Calculated properties

r2SCAN run on B33 HfPt (Cmcm) finished: lowest optical phonon frequency at Γ (imaginary shown as negative) = 89.75 1/cm
PBEsol run on In3Sc4N7 (C2/m, no. 12), +2% [010] uniaxial strain finished: calculated E_g^dir = 1.603 eV
PBE run on alpha′-InAg3, at p = 15 GPa finished: average electron speed at the Fermi level = 12.76 10⁵ m/s
WC run on NdPd2Si2 (I4/mmm), +0.8% biaxial strain in the (001) plane finished: electronic density of states near the Fermi level (within about 0.2 eV) = 3.347 states/eV per atom, electron spin polarization in an energy window around E_F = 81.54 %, largest atomic spin magnetic moment = 3.189 μB
PET-OMat-S (machine-learned potential) run on TaSbSe5 (Pm, no. 6), at p = 12 GPa finished: atomic volume = 22.3 Å³ per atom
revPBE run on NbWC2 (R-3m, no. 166) (remark: doubtful: it includes the strain energy of another functional's geometry) finished: formation energy = -0.21 eV atom⁻¹
PBE+D3(BJ) run on BiRb6As (P4/mmm, no. 123), at p = 6 GPa (remark: doubtful) finished: directionally averaged hole effective mass (harmonic mean) = 0.760 m0
PBE run on PbSi2 (P3m1) finished: electronic density of states near the Fermi level (within about 0.4 eV) = 0.242 states/eV per atom
TPSS run on Pd3CoB2 (Fmm2, no. 42) finished: magnetic moment per atom = 0.00 μB/atom
PBE run on BaGe (Cmcm, no. 63), -2% [001] uniaxial strain finished: density of states at the Fermi level = 0.377 states/eV per atom, σ (uniaxial, tension positive) = -0.964 GPa
PBEsol run on MoTiN2 (P6_3/mmc, no. 194), -2% biaxial strain parallel to (0001) finished: electronic density of states near the Fermi level (within about 0.2 eV) = 0.329 states/eV per atom
PBE run on HfO2 (P4_2/nmc, no. 137), -0.75% biaxial strain parallel to (001) finished: atomic volume = 11.1 Å³ per atom; vs expt.: unstrained HfO2 (P21/c): volume = 11.53 Å³/atom (diffraction)